Calculated properties

[r²SCANh] antimony selenoiodide in Pnma: calculated Eg = 2.16 eV [observed: band gap 1.7 eV (single crystal, indirect)]
[HSE06, corrected for spin-orbit coupling] perite (BiClO2Pb): calculated Eg = 2.97 eV [observed: optical gap 2.45 eV (at an unstated temperature, by diffuse reflectance, on a powder)]
[r²SCANh] Cs4GeP4Se12 in Pca21, r2SCAN+rVV10 optimized structure: calculated Eg = 2.12 eV [observed: Cs4GeP4Se12 (orthorhombic): band gap 2.0 eV]
[LC-ωPBE] O11Pb2Se2V2 in P-1, r²SCAN-relaxed geometry: calculated Eg = 8.88 eV [observed: O11Pb2Se2V2 (triclinic): band gap 2.39 eV]
[mBJ] potassium tantalate in Pm-3m, r²SCAN-relaxed geometry: calculated Eg = 3.53 eV [observed: band gap 3.5 eV (n-type)]
[PBEsol with ACBN0's U's] Cu2Rb2S4Ti in P42/mcm, r²SCAN-relaxed geometry: calculated Eg = 2.06 eV [observed: optical gap 2.19 eV (at an unstated temperature, from optical measurements)]
[r²SCAN0] sodium bromate in P213: calculated Eg = 7.68 eV [observed: optical gap 4.85 eV (single crystal, fundamental absorption, indirect transitions, optical absorption)]
[r²SCAN0] BrInSb2Se4 in C2/m: calculated Eg = 2.44 eV [observed: band gap 1.35 eV (UV-vis diffuse reflectance)]
[r²SCANh] cubic lead fluoride: calculated Eg = 5.68 eV [observed: band gap 5.0 eV (cubic)]
[G0W0@PBE] α-molybdenum trioxide, r2SCAN+rVV10 optimized structure: calculated Eg = 3.56 eV [observed: band gap 3.2 eV (orthorhombic alpha-MoO3)]
[HSE06, corrected for spin-orbit coupling] Ir2S3 in Pbcn: calculated Eg = 1.74 eV
[HSE06+D3] I6TeTl2 in P21/c: calculated Eg = 2.03 eV [observed: optical gap 1.47 eV (optical)]